DFT results

formula  space group  case  theory  mean atomic volume [Å³ per atom]  experiment
ordered Al1.5Ga0.5O3  R3  -  PBE  9.0  -
orthorhombic magnesium silicon nitride  Pna21  uniaxially strained by -1% along [100]  PBE  10.8  -
Ga2AlPAs2  Imm2  +2.4% uniaxial strain along [001]  PET-OMat-S+D3(BJ) (machine-learned potential)  22.1  -
BaYCu2O5  P4/mmm  -  MACE-MPA-0 (machine-learned potential)  12.8  -
antifluorite potassium telluride  -  -  PET-OMAD-S (machine-learned potential)  44.2  volume = 46.50 Å³/atom (diffraction)
HfV3S4O4  Cmmm  -  PBE  14.2  -
Mo2Sn3S10  C2/m  uniaxially strained by -1.2% along [010]  rev-vdW-DF2  21.1  -
CaCu5-type LaCo5  -  +0.75% biaxial strain parallel to (0001)  PBE  14.6  unstrained LaCo5 (P6/mmm): volume = 14.96 Å³/atom (diffraction)
Al3P2As  P3m1  +1.5% uniaxial strain along [1-100]  GFN1-xTB (tight binding)  21.6  -
CaF2-type cobalt disilicide  -  uniaxially strained by +2% along [111]  LDA  12.4  unstrained CoSi2 (Fm-3m): volume = 12.87 Å³/atom (diffraction)
In2CuCl3  P-3m1  -  PBEsol  22.5  -
Hf2VN3  C2/m  -  PET-OMat-S (machine-learned potential)  10.8  -